When RuAl₂ in I4/mmm (-1.5% isotropic strain within the (100) plane) is calculated with PET-OMat-S (machine-learned potential), the energy relative to the unstrained cell is 5.647 meV/atom and the mean in-plane stress, positive in tension is -4.394 GPa.
We ran PBEsol on EuGe2-type barium disilicide (+1.6% strain along the [11-20] axis, no transverse cell relaxation) and found that its calculated band gap is 0.00 eV. In experiments on unstrained BaSi2 (phase not stated), the band gap is 1.3 eV (indirect, approximate).
We ran AM05 on Co₃Pd₂Fe₃ in P3m1 (remark: doubtful: it includes the strain energy of another functional's geometry) and found that its formation energy is 0.12 eV per atom.
When Hg₂ZnSeTe₂ in P3m1 is calculated with vdW-DF, the calculated band gap is 0.00 eV.
We ran r2SCAN50 on Pb₄STe₃ in R3m and found that its calculated smallest direct gap is 2.755 eV.
We ran PBEsol on FeCo₁₅Ni₄ in P4/mmm (under 5 GPa) and found that its density of states within about 0.4 eV of the Fermi level is 1.112 states/eV per atom, its spin polarisation near the Fermi level is -55.82 % and its largest spin moment on one atom is 2.414 μB.
We ran PBEsol on TlLi₂BiCl₆ in R-3 and found that its mean electron effective mass is 0.74 electron masses.
We ran LDA on TaV2N3 in R32 (remark: doubtful: it includes the strain energy of another functional's geometry) and found that its formation energy is -1.57 eV per atom.
When Ca₂Ag₂PbSn₃ in Cm (under 0.5 GPa) is calculated with r2SCAN+SOC, the volume is 25.5 Å³ per atom.
When C7H3F2N in P21/m (at 4 GPa) is calculated with LDA (remark: doubtful), the hole mass (harmonic mean over directions) is 2.219 m_e.
We ran r2SCAN on MnGa2SbO8 in Cmmm and found that its net magnetic moment is 0.17 μB per atom.
We ran GFN1-xTB (tight binding) on CoNb₆ in I4/mmm and found that its volume is 17.2 Å³ per atom.
We ran r2SCAN on Au₃I₂ClBr₆ in C2/m and found that its volume is 31.7 Å³ per atom.
We ran SevenNet-l3i5 (machine-learned potential) on Ca₂Ir₄LiSi₃ in P-4m2 and found that its volume is 17.0 Å³ per atom.
When Cu₃AuSn₆ in R-3m is calculated with r2SCAN+rVV10, the formation energy is 0.00 eV per atom.
When Co₂FeGa in Fm-3m is calculated with HSEsol, the calculated band gap is 0.00 eV. When it is measured, the band gap is 0 eV (metallic, no gap).
We ran r2SCAN on barium ruthenate in P6₃mc and found that its lattice constant a is 5.753 Å, its lattice constant c is 5.075 Å, its density is 6.538 g/cm³, its mean distance to the nearest neighbour is 2.162 Å, its shortest distance from O to its first shell of neighbours is 1.993 Å and its longest distance from O to its first shell of neighbours is 2.007 Å.
When Ba3Mg3In2Ga in P-62m is calculated with PBEsol (remark: doubtful), the density of states within about 0.2 eV of the Fermi level is 0.884 states/eV per atom.
When Mg₂Cd₂ZnSe₅ in Imm2 is calculated with PBEsol, the mean electron effective mass is 0.12 electron masses.
When Pt₂CoPdNi₄Si₄ in Amm2 (-0.5% isotropic strain within the (001) plane) is calculated with r2SCAN, the density of states within about 0.4 eV of the Fermi level is 0.325 states/eV per atom, the energy relative to the unstrained cell is 0.622 meV/atom and the mean in-plane stress, positive in tension is -1.675 GPa.
When Ti₂TaSe₂Te₄ in P3m1 is calculated with r2SCAN+rVV10, the density of states within about 0.2 eV of the Fermi level is 0.634 states/eV per atom.
When Sr₂PtCoSi₂ in P-4m2 is calculated with PBEsol, the bulk modulus is 35 GPa.
When Ni6Se in R-3m is calculated with r2SCAN, the calculated band gap is 0.00 eV.
We ran PBEsol on MnPtPdSi in F-43m (under 4 GPa) and found that its net magnetic moment is 0.98 μB per atom.